HSE06 predicts that monoclinic La₂BiSn₃O₆Br₃ in Cm has a volume of 20.0 Å³/atom.

MS2 gives tetragonal La₂Cu₃CdSn₄ in P4̄m2 a volume of 21.9 Å³/atom.

r2SCAN predicts that monoclinic Na₃LiH₄Se₄ in P2 has a volume of 23.2 Å³/atom.

SevenNet-0 (machine-learned potential) predicts that Sc8FeRu3Pd4 in I4/mmm has a volume of 17.1 Å³/atom.

MACE-MPA-0 (machine-learned potential) predicts that UAs2 in P4/nmm has a volume of 21.2 Å³/atom. When it is measured, the volume is 21.15 Å³/atom (diffraction).

PBEsol gives rhombohedral CdGaAsS in R3m a volume of 23.6 Å³/atom.

PBEsol predicts that monoclinic W₂CoNi in C2/m has a volume of 13.2 Å³/atom.

r2SCAN gives orthorhombic Sc₆FeZn₅ in Immm a volume of 17.8 Å³/atom.

HSE06 gives Ba4Ca3MgGe4 in Pm a volume of 32.4 Å³/atom.

MACE-MPA-0 (machine-learned potential) gives tetragonal In₂CdGeSe₄ in I4̄2m a volume of 27.9 Å³/atom.

PET-OMat-S (machine-learned potential) predicts that orthorhombic Cu₂HgGeS₄ in Fmm2 has a volume of 20.4 Å³/atom. When Cu2HgGeS4 (I-42m) is measured, the volume is 19.84 Å³/atom (diffraction).

r2SCAN+D3(BJ) gives rhombohedral SiGeSb₂Se₆ in R3 a volume of 26.5 Å³/atom.

SevenNet-l3i5 (machine-learned potential) predicts that RbTlI2 in R-3m has a volume of 48.4 Å³/atom.

PBEsol gives orthorhombic TiAlCoCu₂ in Cmcm a volume of 12.3 Å³/atom.

r2SCAN gives triclinic Ga₄Al₂PBi₃Sb₂ in P1 a volume of 28.8 Å³/atom.

PBEsol predicts that orthorhombic TiNbSi₄ in F222 has a volume of 14.1 Å³/atom.

r2SCAN predicts that orthorhombic Y₂Ga₆As₃N₅ in Amm2 has a volume of 16.3 Å³/atom.

HSE06 gives tetragonal Rb₂TeCl₆ in I4/m a volume of 32.0 Å³/atom. In experiments on Rb2TeCl6 (Fm-3m), the volume is 29.66 Å³/atom (diffraction).

SevenNet-0 (machine-learned potential) gives trigonal In₂S in P31m a volume of 27.8 Å³/atom.

PET-MAD-S 1.6+D3(BJ) (machine-learned potential) predicts that tetragonal Li₂YLuF₈ in I4̄ has a volume of 11.5 Å³/atom.

r2SCAN+rVV10 predicts that orthorhombic CaLa₂Ni₂ in Cmmm has a volume of 26.2 Å³/atom.

HSE06 gives orthorhombic Sr₂SbNO₃ in Cmcm a volume of 14.6 Å³/atom.

r2SCAN predicts that tetragonal Pt₄Cu₅ in I4/mmm has a volume of 13.3 Å³/atom.

SevenNet-0 (machine-learned potential) predicts that Cs3PSeS2 in Cm has a volume of 39.1 Å³/atom.

r2SCAN gives cubic Sc₃GaN₄ in P4̄3m a volume of 13.8 Å³/atom.

PBEsol predicts that orthorhombic Ca₂Zn₂SO₃ in Pmm2 has a volume of 13.7 Å³/atom.

PBEsol predicts that tetragonal CoNiCu₃ in I4mm has a volume of 10.9 Å³/atom.

PBEsol predicts that tetragonal NbCo₄Al₅ in P4/mmm has a volume of 12.2 Å³/atom.

optB88-vdW gives cubic YLuF₆ in Fm3̄m a volume of 20.2 Å³/atom.

PET-OMAD-S (machine-learned potential) predicts that tetragonal HfTi₂Al₄ in I4/mmm has a volume of 16.7 Å³/atom.

PET-OMAD-S (machine-learned potential) predicts that monoclinic Sc₆S₅ in C2/m has a volume of 17.9 Å³/atom.

PET-OMAD-S (machine-learned potential) predicts that scheelite-type CaMoO₄ in I4₁/a has a volume of 12.8 Å³/atom. When it is measured, the volume is 12.99 Å³/atom (298 K, diffraction).